crystal  space group  case  theory  remark  result  measured
aluminum diboride(10-11) slab  #191  10.2 Å film  HISS  -  density of states within about 0.2 eV of the Fermi level 0.068 states/eV per atom  -
Ta2CN  P-6m2  P substituting for C, 1 in 8  hybrid DFT (HSE06)  -  substitution energy 0.26 eV  -
Sc-Ir-Ni compound Sc4IrNi2  #166  -  mBEEF  doubtful: it includes the strain energy of another functional's geometry  formation energy -0.60 eV per atom  -
Hf-Pt-In compound HfPt4In  #11  In_Hf⁰, 24-atom cell  DFT (r2SCAN)  -  mean outward shift of the defect site's first shell of neighbours 0.025 Å; largest shift of a host atom 0.038 Å  -
CaSn2S3 (calcium tin sulfide)  #139  (110)-oriented surface, 5.7 Å film  rev-vdW-DF2  -  electron affinity 2.77 eV  -
Mn-Co-Ni-Pt compound MnCo2Ni2Pt3  #8  -  DFT (r2SCAN)  -  magnetic moment 1.32 μB per atom  -
InCrS3 (indium chromium sulfide)  -  Cr_In⁰ in a sheet, 20-atom cell  hybrid DFT (HSE06)  doubtful  ionization energy 6.84 eV  -
RbVO3  Pbcm  (010) surface, 22.6 Å film  DFT-PBEsol  -  surface energy 0.22 J/m²  -
ZrNbSb  Fmmm  -  hybrid DFT (HSE06)  -  calculated band gap 0.00 eV  -
silver  #225  -  DFT (r2SCAN)  -  volume 17.3 Å³ per atom  volume 16.87 Å³/atom (diffraction)
Al7As6GaSb2  #25  -  DFT-PBEsol  -  hole mass (harmonic mean over directions) 0.199 m_e; energy of mixing from GaAl7As8 and GaAl7Sb8 in the Pmm2 structure 35.22 meV/atom  -
Ti2Co3Si  P63/mmc  (10-10) surface, 4.1 Å film  hybrid DFT (HSE06)  -  calculated band gap 0.00 eV  -
Y-Ag-Zn-Ga compound Y2AgZn3Ga4  #115  In_Zn (4-fold site), 1 in 12  hybrid DFT (HSE06)  -  density of states within about 0.4 eV of the Fermi level 0.283 states/eV per atom  -
silicon diselenide  #14  S_Se (site 3 of 4), 1 in 32  DFT (LDA)  doubtful: it includes the strain energy of another functional's geometry  substitution energy -0.55 eV  -
Hf6MnVN2 (hafnium manganese vanadium nitride)  #38  -  DFT (r2SCAN)  doubtful: the cell and its end members may not have kept one structure  energy of mixing from Hf3MnN and Hf3VN in the Cmcm structure -72.23 meV/atom  -
ordered Ga0.75Al0.25N  #160  Al_Ga⁰ (site 2 of 3), 32-atom cell  hybrid DFT (HSE06)  -  calculated widest gap near the Fermi level 3.578 eV; calculated gap between filled and empty levels 3.578 eV  Ga0.75Al0.25N (alloy, amorphous): optical gap 4.1 eV (film, from transmission cutoff near 300 nm, UV-visible transmission)
Rh-Cu compound Rh3Cu4  #139  Ag_Rh (next to 8 Cu and 4 Rh), 16.7% Ag  DFT (r2SCAN)  -  density of states within about 0.4 eV of the Fermi level 0.736 states/eV per atom  -
stannite-type Cu2HgSiTe4  -  Pb_Si, 1 in 4  DFT (r2SCAN)  -  substitution energy 0.18 eV  -
USiSe  I4/mmm  (100) surface, 3.9 Å film  DFT (LDA)  doubtful: it includes the strain energy of another functional's geometry  surface energy 1.41 J/m²  -
CsPdTe (cesium palladium telluride)  #12  (010)-oriented surface, 4.6 Å film  hybrid DFT (HSE06)  -  electron affinity 2.72 eV  -
Sc-Sn compound Sc5Sn3  #193  -  DFT (r2SCAN)  -  density of states within about 0.4 eV of the Fermi level 0.668 states/eV per atom  -
WV2IrO8  Imm2  -  DFT (r2SCAN)  doubtful; without LO-TO splitting  highest zone-center phonon 816 cm⁻¹  -
RbAuTe  P63/mmc  K substituting for Rb, 1 in 8  rSCAN  doubtful: it includes the strain energy of another functional's geometry  substitution energy 0.03 eV  -
Nb-Pt-Al compound NbPt12Al3  #123  Cd_Al (site 2 of 2), 1 in 6  HISS  -  density of states within about 0.4 eV of the Fermi level 0.374 states/eV per atom  -